DFT results

Formula	Space group	Method	Result	experimental value
CsPCl6	F-43m	DFT (LDA)	electron band mass 0.50 mₑ	-
GeS2	Fd-3m	MACE-MPA-0 (machine-learned potential)	mean atomic volume 19.9 A^3/atom	GeS2 (I-42d): volume = 22.88 Å³/atom (diffraction)